When Li2 O2 Pt1 in No. 71 is calculated with DFT (r2SCAN), the bulk modulus B_0 is 103 GPa.

When LaYMn2As2Te2 in Pmm2 is calculated with r2SCAN+rVV10, the bulk modulus B_0 is 61 GPa.

Measurements on LaAl2 (Fd-3m) find a bulk modulus of 69 GPa. When lanthanum dialuminide in No. 131 is calculated with DFT (r2SCAN), the bulk modulus B_0 is 66 GPa.

When VCo3Be2 in Cmcm is calculated with DFT (r2SCAN), the bulk modulus B_0 is 194 GPa.

We ran r2SCAN+rVV10 on Ca2 S4 Sn1 in No. 11 and found that its bulk modulus B_0 is 60 GPa.

Measurements on CuGeO3 (Pmma) find a bulk modulus of 40 GPa (energy-dispersive synchrotron X-ray diffraction). When copper germanate in No. 9 is calculated with r2SCAN+U, the bulk modulus B_0 is 208 GPa.

We ran DFT (r2SCAN) on B1 Fe1 Ni1 in No. 62 and found that its bulk modulus B_0 is 246 GPa.

When Co3 Fe6 Ge1 Mn1 O16 Zn1 in No. 8 is calculated with r2SCAN+U, the bulk modulus B_0 is 176 GPa.

We ran DFT (r2SCAN) on Ba1 Cu1 O5 Ru1 in No. 131 and found that its bulk modulus B_0 is 105 GPa.

We ran DFT (r2SCAN) on Hg1 Ni1 O3 in No. 167 and found that its bulk modulus B_0 is 175 GPa.

We ran r2SCAN+rVV10 on Li2Si2O5·10H2O in No. 5 and found that its bulk modulus B_0 is 32 GPa.

We ran DFT (r2SCAN) on anti-Ruddlesden-Popper Ca4Sb2O in I4/mmm and found that its bulk modulus B_0 is 54 GPa.

We ran DFT (r2SCAN) on Fe1 Ge1 Ni2 in No. 225 and found that its bulk modulus B_0 is 192 GPa.

We ran r2SCAN+rVV10 on Ba1 S3 Sn1 in No. 62 and found that its bulk modulus B_0 is 56 GPa.

We ran DFT (r2SCAN) on LuVO3 in Pnma and found that its bulk modulus B_0 is 205 GPa.

When Ba1 K1 Sb1 in No. 216 is calculated with DFT (r2SCAN), the bulk modulus B_0 is 21 GPa.

When Cr2 N6 Nb3 Sc1 in No. 193 is calculated with DFT (r2SCAN), the bulk modulus B_0 is 294 GPa.

We ran DFT (r2SCAN) on Co3 Ga4 Mn1 in No. 123 and found that its bulk modulus B_0 is 147 GPa.

When Cd4 Cl1 H8 K2 Mn1 O16 in No. 2 is calculated with DFT (r2SCAN), the bulk modulus B_0 is 31 GPa.

As measured, CrN2 (P63/mmc) has a bulk modulus of 286 GPa (in situ high-pressure X-ray diffraction). When chromium dinitride in No. 187 is calculated with DFT (r2SCAN), the bulk modulus B_0 is 345 GPa.

We ran DFT (r2SCAN) on Fe1 Th1 in No. 63 and found that its bulk modulus B_0 is 66 GPa.

When K1 Sc1 Te6 Tl8 in No. 87 is calculated with r2SCAN+rVV10, the bulk modulus B_0 is 23 GPa.

We ran DFT (r2SCAN) on Fe3 Mn1 in No. 221 and found that its bulk modulus B_0 is 155 GPa.

When magnesium polonide in No. 216 is calculated with DFT (r2SCAN), the bulk modulus B_0 is 32 GPa.

We ran DFT (PBEsol) on O3 Rh1 Sr1 in No. 62 and found that its bulk modulus B_0 is 82 GPa.

We ran r2SCAN+rVV10 on Pd1 Te2 Tl6 in No. 225 and found that its bulk modulus B_0 is 37 GPa.

When Ge1 Mn1 Na1 in No. 129 is calculated with DFT (r2SCAN), the bulk modulus B_0 is 34 GPa.

When O6 Sc1 Y3 in No. 148 is calculated with DFT (r2SCAN), the bulk modulus B_0 is 156 GPa.

Measurements on MgGeO3 (R-3) find a bulk modulus of 195 GPa (ilmenite). When magnesium metagermanate ilmenite is calculated with DFT (r2SCAN), the bulk modulus B_0 is 188 GPa.

We ran DFT (r2SCAN) on Cm6NiTe2 in No. 189 and found that its bulk modulus B_0 is 56 GPa.

When YRu(BO3)2 in R-3 is calculated with DFT (r2SCAN), the bulk modulus B_0 is 179 GPa.

When C3 Lu2 Mn1 V1 in No. 8 is calculated with DFT (r2SCAN), the bulk modulus B_0 is 141 GPa.